Computed values

PBEsol gives CaZrO3 (space group I4/mcm) a volume of 13.0 Å³ per atom. When CaZrO3 (Pm-3m) is measured, the volume is 12.99 Å³/atom (diffraction).